At the DFT-r2SCAN level, trigonal FeTi3S6 in P-31c (remark: without LO-TO splitting) shows a top zone-centre optical mode of 375 cm⁻¹.

At the DFT-r2SCAN level, trigonal LaFeN2 in P3121 (remark: without LO-TO splitting) shows a top zone-centre optical mode of 705 cm⁻¹.

According to DFT-r2SCAN, bismite (bismuth oxide) (remark: without LO-TO splitting) has a top zone-centre optical mode of 543 cm⁻¹.

At the r2SCAN+rVV10 level, monoclinic BaAsS3 in P21/c (remark: without LO-TO splitting) shows a top zone-centre optical mode of 450 cm⁻¹.

At the r2SCAN+U level, triclinic Mg2MnAsO6 in P1 (remark: without LO-TO splitting) shows a top zone-centre optical mode of 729 cm⁻¹.

At the DFT-r2SCAN level, Pd2In3 in P-3m1 (remark: without LO-TO splitting) shows a top zone-centre optical mode of 180 cm⁻¹.

According to DFT-r2SCAN, La10Si8O3 in P6/mmm (remark: has imaginary modes; without LO-TO splitting) has a top zone-centre optical mode of 413 cm⁻¹.

At the r2SCAN+rVV10 level, monoclinic HgIn2Te2 in P21/m (remark: without LO-TO splitting) shows a top zone-centre optical mode of 125 cm⁻¹.

According to r2SCAN+U, monoclinic SrFeCr2O8 in C2/m (remark: has imaginary modes; without LO-TO splitting) has a top zone-centre optical mode of 965 cm⁻¹.

According to DFT-r2SCAN, orthorhombic GaSbO4 (gallium antimonate) in Cmmm (remark: without LO-TO splitting) has a top zone-centre optical mode of 795 cm⁻¹.

At the r2SCAN+rVV10 level, ZrTiS6 in Pm (remark: without LO-TO splitting) shows a top zone-centre optical mode of 573 cm⁻¹.

At the r2SCAN+rVV10 level, Ba2ScGaS5 in Cmc21 (remark: without LO-TO splitting) shows a top zone-centre optical mode of 394 cm⁻¹.

At the r2SCAN+U level, triclinic Cu2V6O15 in P-1 (remark: has imaginary modes; without LO-TO splitting) shows a top zone-centre optical mode of 995 cm⁻¹.

According to r2SCAN+U, triclinic Nd4V5Si4O22 in P-1 (remark: has imaginary modes; without LO-TO splitting) has a top zone-centre optical mode of 1154 cm⁻¹.

At the r2SCAN+U level, monoclinic NaVSi2O6 in C2/c (remark: without LO-TO splitting) shows a top zone-centre optical mode of 1045 cm⁻¹. As measured, it has a highest zone-centre phonon of 1042 cm⁻¹ (powder, 295 K, Raman scattering).

At the DFT-r2SCAN level, beta-potassium silanide (remark: without LO-TO splitting) shows a top zone-centre optical mode of 2000 cm⁻¹.

According to DFT-r2SCAN, monoclinic Cu2CdGeTe2S2 in C2 (remark: without LO-TO splitting) has a top zone-centre optical mode of 333 cm⁻¹.

According to r2SCAN+U, Sr3CrSbO7 in I4mm (remark: without LO-TO splitting) has a top zone-centre optical mode of 746 cm⁻¹.

According to DFT-r2SCAN, rhombohedral SrSc(BO3)2 in R-3 (remark: without LO-TO splitting) has a top zone-centre optical mode of 1226 cm⁻¹.

According to r2SCAN+rVV10, LaCuTeSe in P21/c (remark: without LO-TO splitting) has a top zone-centre optical mode of 187 cm⁻¹.

According to r2SCAN+U, monoclinic Fe2Ge3O8 in C2/m (remark: without LO-TO splitting) has a top zone-centre optical mode of 760 cm⁻¹.

At the DFT-r2SCAN level, monoclinic BaPtV2O8 in C2/m (remark: without LO-TO splitting) shows a top zone-centre optical mode of 969 cm⁻¹.

According to DFT-r2SCAN, rhombohedral MgGa2SnO6 in R3 (remark: without LO-TO splitting) has a top zone-centre optical mode of 676 cm⁻¹.

According to DFT-r2SCAN, tetragonal AgTaF6 (silver hexafluorotantalate) in P42/mcm (remark: has imaginary modes; without LO-TO splitting) has a top zone-centre optical mode of 691 cm⁻¹.

At the r2SCAN+U level, tetragonal Mn2VF6 in P42/mnm (remark: without LO-TO splitting) shows a top zone-centre optical mode of 484 cm⁻¹.

At the DFT-r2SCAN level, monoclinic LaV3O9 in P21/m (remark: without LO-TO splitting) shows a top zone-centre optical mode of 994 cm⁻¹.

According to DFT-r2SCAN, benitoite-type KMgP3O9 (remark: without LO-TO splitting) has a top zone-centre optical mode of 1355 cm⁻¹.

At the DFT-r2SCAN level, tetragonal Ba2CaWO6 (barium calcium tungstate) in I4/m (remark: without LO-TO splitting) shows a top zone-centre optical mode of 829 cm⁻¹. Experiment gives it a highest zone-centre phonon of 834 cm⁻¹ (powder, Raman).

At the DFT-r2SCAN level, LaWBO6 in P21 (remark: without LO-TO splitting) shows a top zone-centre optical mode of 1464 cm⁻¹.

At the r2SCAN+rVV10 level, hexagonal BI3 (boron triiodide) in P63/m (remark: without LO-TO splitting) shows a top zone-centre optical mode of 684 cm⁻¹.

At the DFT-r2SCAN level, tetragonal tantalum oxyphosphate (remark: without LO-TO splitting) shows a top zone-centre optical mode of 1181 cm⁻¹.

According to r2SCAN+rVV10, copper(I) bromide-IV in P4/nmm (remark: without LO-TO splitting) has a top zone-centre optical mode of 172 cm⁻¹. In the lab, CuBr (F-43m) shows a highest zone-centre phonon of 138 cm⁻¹ (single crystal, 80 K, Raman).